## Ga₂Al₃Sb₂As₃ in R3m
PBE results
theoretical band gap: 0.0 eV

## ordered CdSe₀.₅Te₀.₅ in R3m
PW91 results
theoretical band gap: 0.2 eV

## CaBe₃O₄ in P6̄2c
PBE0@PBE results
theoretical band gap: 6.2 eV

## ordered RuGe₀.₂₅Si₀.₇₅ in R3, (0001)-plane biaxial strain: -1%
LDA results
theoretical band gap: 0.2 eV

## cubic perovskite rubidium lead iodide, lattice parameters set to CsPbI₃ values
AM05 results
theoretical band gap: 1.4 eV

## rhombohedral potassium niobate, (0001)-plane biaxial strain: +2%
GW (G0W0@PBEsol) results
theoretical band gap: 4.4 eV

## Zn2SeTe in P-6m2
rSCAN results
theoretical band gap: 0.0 eV
experiment: ZnSe0.5Te0.5 (alloy, F-43m): band gap = 2.3 eV

## ordered Rb₀.₆Na₀.₄Br in I4/mmm, (001)-plane biaxial strain: +3%
HSE06 results
theoretical band gap: 4.9 eV

## RbKCa₂F₆ in Fm3̄m, uniaxial [001] strain of +2%
WC results
theoretical band gap: 6.4 eV

## ordered Si₀.₅Ge₀.₂₅Sn₀.₂₅ in P3m1, uniaxial [112̄0] strain of +0.8%
r2SCAN results
theoretical band gap: 0.0 eV

## ordered Mg₀.₅Zn₀.₅Se in R3̄m, uniaxial [0001] strain of -2%
WC results
theoretical band gap: 0.2 eV

## Ga₂AlAs₃ in Cm, uniaxial [100] strain of -1%
HSE06@PBE results
theoretical band gap: 1.1 eV

## 2H-tungsten diselenide, uniaxial [112̄0] strain of +1%
PBE+D3(BJ) results
theoretical band gap: 0.9 eV
experiment: unstrained WSe2 (P63/mmc): band gap = 1.2 eV (indirect)

## Mn₃FePt₁₂ in P4/mmm
LDA results
theoretical band gap: 0.0 eV

## BaSrF₂Cl₂ in Imma, uniaxial [010] strain of +0.5%
r2SCAN+D4 results
theoretical band gap: 6.2 eV

## wurtzite aluminum arsenide in P6₃mc
LDA results
theoretical band gap: 1.6 eV
experiment: AlAs (zinc blende, F-43m): band gap = 2.1 eV (photoresponse of surface barrier contact)

## ordered WSe₁.₇₅Te₀.₂₅ in Cm, +2.4% equibiaxial strain in (100), other strain components zero
TASK results
theoretical band gap: 0.9 eV

## delafossite AgTaN₂
mBJ results
theoretical band gap: 1.6 eV

## Pd₅Co₃Ni₂ in Cmmm
LDA results
theoretical band gap: 0.0 eV

## W3MoSe6Te2 in Pmm2
r2SCAN+rVV10 results
theoretical band gap: 0.9 eV

## ZB indium phosphide, (001)-plane biaxial strain: -0.5%
HSE06@PBE results
theoretical band gap: 1.1 eV
experiment: unstrained InP (F-43m): band gap = 1.34 eV (298 K)

## diamond cubic silicon in Fd3̄m
revPBE results
theoretical band gap: 0.7 eV
experiment: band gap = 1.1 eV (diamond cubic)

## TaMo₃S₈ in P6̄m2, (0001)-plane biaxial strain: +4.5%
LDA results
theoretical band gap: 0.0 eV

## zinc-blende gallium arsenide, +3% [110] uniaxial strain, lateral dimensions fixed
RPBE results
theoretical band gap: 0.0 eV
experiment: unstrained GaAs (sphalerite, F-43m): band gap = 1.43 eV (at Γ)

## ordered SnSe₁.₅S₀.₅, nanosheet
HSE06 results
theoretical band gap: 1.4 eV

## LuTiGe in P4/nmm
r2SCAN results
theoretical band gap: 0.0 eV

## Li₂TaSbO₆ in R3̄
r2SCAN results
theoretical band gap: 3.5 eV

## anatase-type tin dioxide
LDA results
theoretical band gap: 1.2 eV
experiment: SnO2 (P42/mnm): band gap = 3.6 eV (300 K, optical)

## ordered Sn₀.₅Ge₀.₅O₂ in Cmmm, uniaxial [010] strain of -1.2%
GW (G0W0@PBE) results
theoretical band gap: 2.8 eV

## WTcO₆ in P4/mmm
optB88-vdW results
theoretical band gap: 0.0 eV

## PbZnS₂ in R3̄m
r2SCAN results
theoretical band gap: 0.3 eV

## VSnPtSe₆ in P3m1
r2SCAN results
theoretical band gap: 0.0 eV